Computed values

Within r²SCAN, Co2Ga5Y (space group P4/mmm, tetragonal) is found to have a mean atomic volume of 15 Å3/atom.
CoIn2Sc (space group Cmcm, orthorhombic) (spin-unpolarized) was studied in r²SCAN, where its density equals 7.32 g cm⁻³, its cohesive energy equals 3.62 eV per atom and its DOS at EF equals 0.638 per eV per atom.
Within r²SCAN+U, CoIKO6 (space group Imma, orthorhombic) is found to have a magnetic moment of 0.0 Bohr magnetons per atom.
Within PBE, F6NiZr (space group Fm-3m, cubic) is found to have a density of 3.33 g cm⁻³, an energy relative to competing phases of -28 meV/atom and a cohesive energy of 5.22 eV per atom.
Within r²SCAN, Li2CuHfO4 (space group I-4m2) is found to have a magnetic moment of 0.0 Bohr magnetons per atom.
I3La2 (space group C2/m, monoclinic) was studied in r²SCAN+rVV10, where its density equals 5.42 g cm⁻³, its energy relative to competing phases equals 91 meV/atom and its cohesive energy equals 3.98 eV per atom.
LiNiO2 (space group C2/m, monoclinic) (double counting: following, kelvin: 600) was studied in PBEsol+DMFT at 600 K, paramagnetic, where its DMFT band gap in the paramagnetic phase equals 0.0 eV, its largest screened local moment along one axis from paramagnetic DMFT equals 1.0 μB and its max. local √⟨m_z²⟩ (DMFT) equals 1.34 μB. As measured, LiNiO2 (R-3m) has a band gap of 0.4 eV (powder).
La2Co4Ge3Sb (space group P4mm) was studied in r²SCAN, where its mean atomic volume equals 18 Å3/atom.
F5HK2Mn2 (space group P4/mmm, tetragonal) was studied in r²SCAN+U, where its ΔEf equals -2.6 eV per atom.
AgF6U (space group P42/mcm, tetragonal) was studied in HSE06, where its calculated band gap equals 3.6 eV.
Within r²SCAN+rVV10, Bi2Hf3S12Sc2 (space group P1, triclinic) is found to have a magnetic moment of 0.0 Bohr magnetons per atom.
Within r²SCAN, Tl4WO5 (space group I4) is found to have a ΔEf of -1.4 eV per atom.
GdO6ScW (space group P321, trigonal) was studied in r²SCAN+U, where its mean atomic volume equals 13 Å3/atom.
Within HSE06, H4K2Mg (space group I4/mmm, tetragonal) is found to have a ΔEf of -0.3 eV per atom.
Within HSE06, KRe3O2N4 (space group Cm) is found to have a calculated band gap of 1.1 eV.
Within r²SCAN, Au2Pb5Tb (space group P4/mmm, tetragonal) (remark: 4f moments left out) is found to have a magnetic moment of 0.0 Bohr magnetons per atom.
AuCoGa3 (space group P4/nmm, tetragonal) was studied in r²SCAN, where its calculated band gap equals 0.0 eV.
NOSc2 (space group I41/amd, tetragonal) was studied in r²SCAN, where its K0 equals 202 GPa.
Cl4CrNa2 (space group P21/c, monoclinic) was studied in r²SCAN+U, where its calculated lowest direct bandgap equals 1.88 eV.
O9Pd10 (space group I-4m2, tetragonal) was studied in the learned potential PET-MAD, at its own relaxed structure and not DFT's, where its MLIP equilibrium volume V0 equals 12.41 Å3/atom, its formation energy (MLIP relaxation, no DFT) equals -0.433 eV per atom and its energy above the convex hull after relaxation with a machine-learned potential alone equals 120 meV/atom.
Within r²SCAN+rVV10, Br2Cl4Tl2V (space group Fmmm, orthorhombic) is found to have a magnetic moment of 0.0 Bohr magnetons per atom.
BaGeMgSe4 (space group Ama2, orthorhombic) was studied in HSE06, where its calculated lowest direct bandgap equals 2.82 eV.
Within r²SCAN, CaF6FeLi (space group P1, triclinic) is found to have a mean atomic volume of 13 Å3/atom.
ZrMnFePt5 (space group I4mm) was studied in r²SCAN, where its magnetic moment equals 0.0 Bohr magnetons per atom.
ZrTa2Os3Si3 (space group Ima2) was studied in PBE, where its magnetic moment equals 0.0 Bohr magnetons per atom.
AgCl6CsPd (space group F-43m, cubic) was studied in r²SCAN, where its density equals 3.71 g cm⁻³, its energy relative to competing phases equals 76 meV/atom and its cohesive energy equals 2.68 eV per atom.
Within r²SCAN, monoclinic Cl3CsSn is found to have a mean atomic volume of 35 Å3/atom. Experimentally, Cl3CsSn (P21/c) has a volume of 34.30 Å³/atom (diffraction).
Within RPBE, La2NaPS2 (space group P-3m1, trigonal) (compare: mixture) is found to have a volume V from the Hammer–Hansen–Nørskov functional (RPBE) of 27.47 Å3/atom and a RPBE formation energy of -1.744 eV per atom.
Within r²SCAN, NbNiGa (space group Cmcm) is found to have a ΔEf of -0.4 eV per atom.
Within DD-RSH-CAM, BeCN2 (space group Pna21, orthorhombic) is found to have a calculated energy by which the lowest direct gap exceeds the band gap with the DD-RSH-CAM functional of 0.29 eV.
CrO6VW (space group P42nm, tetragonal) was studied in r²SCAN+U, where its mean atomic volume equals 11 Å3/atom.
Ir2Mn6N (space group P4/mmm, tetragonal) was studied in PBE, where its magnetic moment equals 0.0 Bohr magnetons per atom.